formula, space group, system, lab value, theory, remark, result
TaNbAu₆Zn₄, No. 123, at 10 gigapascals, -, r2SCAN, -, unit-cell parameter a 2.909 Å; length of lattice vector c 43.59 Å; volumetric mass density 15.46 g/cc; average nearest-neighbor distance 2.718 Å; minimum first-shell distance around Au 2.688 Å; maximum first-shell Au–neighbour separation r_max 2.909 Å
Fe₅GaPb₂, No. 139, -, -, PBEsol, -, compression modulus 121 GPa
Ti4NiAg, P4/mmm, -, -, HSEsol, -, DOS within ~0.2 eV of EF 0.484 states/eV per atom; G_Hill 61.31 GPa; Young's modulus (Voigt–Reuss–Hill average) 161.3 GPa; second-order elastic constant C11 252.8 GPa; second-order elastic constant C12 72.13 GPa; second-order elastic constant C13 120.6 GPa
BaCu₂TiS₄, No. 23, -, -, GW (G₀W₀@HSE06), -, theoretical Eg (direct) 1.992 eV
Ba2DySbO6, Fm-3m, -, -, PBEsol+SOC, -, magnetization M 0.49 μ_B/atom
MgHgZn₈Se₆Te₄, No. 5, -, -, PET-OMat-S (machine-learned potential), -, compression modulus 47 GPa
Ga2B2P3Sb, R3m, "+4.5% biaxial strain in the (0001) plane, other dimensions held", -, HSE06, -, theoretical bandgap energy 0.87 eV
ZnTe, No. 181, "biaxially strained by -3% in the (101̄0) plane, cell otherwise fixed", unstrained ZnTe (F-43m): electron mass = 0.13 m_e, r2SCAN, -, electron effective mass 0.24 m₀
Ru3Si, Fm-3m, -, -, r2SCAN+rVV10, -, average volume per atom 13.4 Å³/atom
LaTlTe2, R-3m, -, -, PBEsol, -, hole conductivity effective mass (directional harmonic mean) 0.252 m₀; G_Hill 17.92 GPa; Young's modulus (Voigt–Reuss–Hill average) 45.43 GPa; second-order elastic constant C11 55.06 GPa; second-order elastic constant C12 16.24 GPa
Zr₄PdPtNi₂Si₄, No. 6, -, -, r2SCAN, -, theoretical bandgap energy 0.79 eV
SnS₂, -, "nanosheet, -2.4% equibiaxial in-plane strain", -, r2SCAN, -, theoretical Eg (direct) 2.245 eV
Cd₃HgSeS₃, No. 1, -, -, PBEsol, -, average volume per atom 25.8 Å³/atom
Sr₄PdCu₃, No. 25, -, -, MACE-MPA-0 (machine-learned potential), -, lowest optical phonon frequency at Γ (imaginary shown as negative) 46.24 cm-1
In2CuTiS4, Amm2, -, -, LDA, -, formation energy per atom -0.64 eV per atom
CH₇N₇O₄, No. 7, "biaxially strained by -3% in the (001) plane, cell otherwise fixed", -, HISS, -, electron effective mass 4.73 m₀
MnFe₃PtPd, No. 25, -, -, LDA, doubtful, "DOS within ~0.2 eV of EF 1.066 states/eV per atom; spin polarization around the Fermi energy -15.27 %; maximum site-projected spin moment 2.646 μB; magnetocrystalline anisotropy energy (MAE, easy axis positive) 0.068 meV atom⁻¹; uniaxial magnetocrystalline anisotropy constant Ku (positive for easy axis) 0.917 MJ/m³; orbital magnetic moment of the most magnetic element 0.060 μB"
Bi2In2Sb2S9, C2/m, -, -, HSE06+D3(BJ), -, theoretical Eg (direct) 1.206 eV
C₁₀H₆Cl₂N₂S₂, No. 2, at 1 gigapascals, -, r2SCAN+D3(BJ)-ATM, doubtful, hole conductivity effective mass (directional harmonic mean) 4.744 m₀
Y₅LiIn₄, No. 123, +2.4% strain applied along the [100] axis, -, PET-OMat-S (machine-learned potential), -, average volume per atom 26.5 Å³/atom
Na2Pt4SeS5, Cm, -, -, HSE06, doubtful: two programs disagree under PBEsol, hole conductivity effective mass (directional harmonic mean) 0.921 m₀
ScInAl₂N₄, No. 12, -, -, mBJ, doubtful, hole conductivity effective mass (directional harmonic mean) 0.819 m₀
GaY₃N₄, No. 44, -, -, r2SCAN, -, volumetric mass density 5.106 g/cc; average nearest-neighbor distance 2.136 Å; unit-cell parameter a 3.736 Å; unit cell dimension b 10.04 Å; length of lattice vector c 6.807 Å; average distance from the Y site to its 5 nearest neighbors 2.347 Å
Ag₈In₃, No. 12, -, -, MACE-MPA-0 (machine-learned potential), without LO-TO splitting, maximum zone-center phonon frequency (no LO-TO splitting) 130 cm-1